PBEsol predicts that Sc6GaC2Bi (space group P4/mmm, tetragonal) (under uniaxial strain of +3% in the [001] direction) has an average volume per atom of 18.3 Å^3/atom. PET-MAD-S 1.6 (machine-learned potential) predicts that CsKY2Cd2N4 (space group I-42m, tetragonal) ((001)-plane biaxial strain: -0.8%) has an average volume per atom of 23.6 Å^3/atom. LDA gives CsGaCuAs2 (space group P-4m2, tetragonal) an average volume per atom of 26.0 Å^3/atom. PET-OMat-S (machine-learned potential) predicts that Zn2As3I (space group C2/c) (-1.5% uniaxial strain along [010]) has an average volume per atom of 24.2 Å^3/atom. optB86b-vdW predicts that WReS4 (space group P-3m1, trigonal) has an average volume per atom of 17.8 Å^3/atom. PBE predicts that AsAl3B2N6 (space group P3m1, trigonal) has an average volume per atom of 9.6 Å^3/atom. PBEsol gives K2BiCPO7 (space group P2_1/m, monoclinic) (under uniaxial strain of +3% in the [100] direction) an average volume per atom of 17.2 Å^3/atom. In the lab, unstrained Ge (Fd-3m) shows a volume of 22.64 Å³/atom (298 K, diffraction). r2SCAN predicts that hexagonal-diamond Ge (space group P63/mmc) (+1.2% biaxial strain in the (10-10) plane) has an average volume per atom of 23.3 Å^3/atom. rev-vdW-DF2 predicts that SbFeO2S (space group Pmm2, orthorhombic) has an average volume per atom of 15.0 Å^3/atom. PBEsol predicts that BaPbSn2O6 (space group P4/mmm) has an average volume per atom of 13.8 Å^3/atom. PBE+U gives CsMnCoF5 (space group Imma, orthorhombic) an average volume per atom of 17.7 Å^3/atom. EAM (force field) predicts that PtCuAl4 (space group I422, tetragonal) has an average volume per atom of 16.2 Å^3/atom. WC predicts that CaGa2P2 (space group P6_3/mmc, hexagonal) has an average volume per atom of 20.9 Å^3/atom. PBE gives Hg4S3Se (space group C2/m, monoclinic) an average volume per atom of 22.4 Å^3/atom. MACE-MPA-0 (machine-learned potential) predicts that Ru5GeSi2 (space group P2/m, monoclinic) ((100)-plane biaxial strain: -2%) has an average volume per atom of 13.3 Å^3/atom. Experiment gives unstrained LuBi2O4Cl (P4/mmm) a volume of 16.18 Å³/atom (diffraction). PET-OMat-S+D3(BJ) (machine-learned potential) gives LuBi2O4Cl (space group P4/mmm, tetragonal) ((001)-plane biaxial strain: -1.5%) an average volume per atom of 15.9 Å^3/atom. PBEsol predicts that Cd5Zn2O7 (space group C2/m, monoclinic) has an average volume per atom of 12.0 Å^3/atom. r2SCAN gives RuPt (space group P-6m2, hexagonal) (at a pressure of 6 GPa) an average volume per atom of 14.2 Å^3/atom. CHGNet 0.3.0 (machine-learned potential) gives Cs2BaZrS4 (space group P-3m1, trigonal) (at a pressure of 2 GPa) an average volume per atom of 29.7 Å^3/atom. Experimentally, unstrained SiC (P3m1) has a volume of 10.34 Å³/atom (diffraction). SevenNet-l3i5 (machine-learned potential) gives 21R-SiC (space group R3m) (+4.5% uniaxial strain along [1-100]) an average volume per atom of 10.7 Å^3/atom. PET-MAD-S 1.6 (machine-learned potential) predicts that Ag2CuSn (space group P3m1, trigonal) (at a pressure of 5 GPa) has an average volume per atom of 17.1 Å^3/atom. PBEsol predicts that TiNbSi2 (space group Immm) (-0.5% biaxial strain in the (001) plane) has an average volume per atom of 14.8 Å^3/atom. r2SCAN predicts that Cd2HgS3 (space group I-4m2, tetragonal) ((001)-plane biaxial strain: +1%) has an average volume per atom of 25.8 Å^3/atom. PBEsol predicts that NaCsGeCl6 (space group F-43m) (+1.6% biaxial strain in the (110) plane) has an average volume per atom of 29.8 Å^3/atom.